Simulation summary

formula  symmetry  system  functional  atomic volume [Å^3/atom]  lab value
CGeSeZn  I212121, #24  external pressure of 10 GPa  PET-OMat-S+D3(BJ) (machine-learned potential)  15.4  -
sodium trichloromercurate (NaHgCl3)  Pm-3m, #221  -  DFT-PBE  29.9  -
C15 CaPt2  Fd-3m  -  DFT-PBE  19.1  -
Ge2Si3  Cm, #8  -  Tersoff (force field)  21.0  -
cotunnite (PbCl2)  Pnma  -  r2SCAN+SOC  26.8  volume 25.91 Å³/atom (diffraction)
cubic BaSnO3  Pm-3m  started as Pm-3m  DFT-PBEsol  14.1  volume 13.87 Å³/atom (diffraction)
nickel(II) sulfide (NiS)  Fm-3m, #225  under biaxial strain of +1% in the (001) plane  revPBE  13.6  unstrained NiS (R3m): volume 13.96 Å³/atom (diffraction)
BiGaMn6  P-6m2, #187  -0.8% [0001] uniaxial strain  PET-OMat-S (machine-learned potential)  13.7  -